r²SCAN predicts that Ag₂Al₂Zn₃ [C2/m] has a mean atomic volume of 15.7 Å³ per atom.
r2SCAN+rVV10 predicts that RbEuZnS3 [Cmcm] has a mean atomic volume of 26.1 Å³ per atom.
r²SCAN gives TeTi₃ [P2₁/m] a mean atomic volume of 18.7 Å³ per atom.
r²SCAN predicts that AlIr₂Mn [P4/mmm] has a mean atomic volume of 13.6 Å³ per atom.
r2SCAN+U predicts that K2WF7 [C2/c] has a mean atomic volume of 16.5 Å³ per atom.
r²SCAN predicts that Li3AgS2 [Ibam] has a mean atomic volume of 17.2 Å³ per atom.
r²SCAN gives La₅Rh₄ [Pnma] a mean atomic volume of 24.9 Å³ per atom.
r²SCAN predicts that Fe₈GeZr₃ [R3m] has a mean atomic volume of 14.4 Å³ per atom.
r²SCAN gives O₈PbRaS₂ [Pmc2₁] a mean atomic volume of 14.3 Å³ per atom.
r²SCAN predicts that AgCu₂Mg₃Y₃ [P-62m] has a mean atomic volume of 22.1 Å³ per atom.
r²SCAN gives AlPt₂Ti [Pmmm] a mean atomic volume of 14.9 Å³ per atom.
r2SCAN+rVV10 predicts that C₁₂H₁₄CuN₄O₅ [C2] has a mean atomic volume of 9.1 Å³ per atom. Experimentally, C12H14CuN4O5 (C2) has a volume of 9.43 Å³/atom (293 K, diffraction).
r²SCAN gives O₉Se₂V₂ [P2₁/c] a mean atomic volume of 13.4 Å³ per atom. Experimentally, O9Se2V2 (P21/c) has a volume of 13.23 Å³/atom (293 K, diffraction).
r²SCAN gives Ba₄GeIn₃ [Pmm2] a mean atomic volume of 39.6 Å³ per atom.
r²SCAN predicts that CuNbTi₂ [P4/mmm] has a mean atomic volume of 15.9 Å³ per atom.
r²SCAN predicts that DyPdSb [P6₃mc] has a mean atomic volume of 22.3 Å³ per atom.
r²SCAN predicts that Ca₂CuZn₃ [Fmmm] has a mean atomic volume of 21.1 Å³ per atom.
r²SCAN gives ordered ScSe₀.₈S₀.₂ [Immm] a mean atomic volume of 19.8 Å³ per atom.
r2SCAN+U gives CeO₄SrV [I4mm] a mean atomic volume of 13.4 Å³ per atom.
r²SCAN predicts that In₂O₃ (diindium trioxide) [R3m] has a mean atomic volume of 13.4 Å³ per atom. In experiments on In2O3 (R-3c), the volume is 12.61 Å³/atom (diffraction).
r2SCAN+U gives CeInSn2Br8 [P2/m] a mean atomic volume of 37.5 Å³ per atom.
r²SCAN predicts that P₇Sn [P2₁/c] has a mean atomic volume of 22.2 Å³ per atom.
r²SCAN gives LaRhGa2 [Cmcm] a mean atomic volume of 20.1 Å³ per atom.
r²SCAN predicts that Sc3AsTe2 [C2/c] has a mean atomic volume of 23.8 Å³ per atom.
r²SCAN gives Au₂HgTh [Fm-3m] a mean atomic volume of 22.6 Å³ per atom.
r²SCAN gives B₃MoV [Cmcm] a mean atomic volume of 8.8 Å³ per atom.
r2SCAN+U gives Tl2CaCoF6 [R-3m] a mean atomic volume of 15.7 Å³ per atom.
r²SCAN predicts that AlGeSc₂ [P2₁/m] has a mean atomic volume of 20.0 Å³ per atom.
r²SCAN predicts that Sc2RhSi3 [Cm] has a mean atomic volume of 16.1 Å³ per atom.
r²SCAN predicts that Sc5Sn3Si [P63/mcm] has a mean atomic volume of 21.9 Å³ per atom.
r²SCAN predicts that AlY₂Zn₇ [P-4m2] has a mean atomic volume of 17.8 Å³ per atom.
r2SCAN+U gives Mn₃O₃₂P₈Zn₉ [P-1] a mean atomic volume of 12.6 Å³ per atom.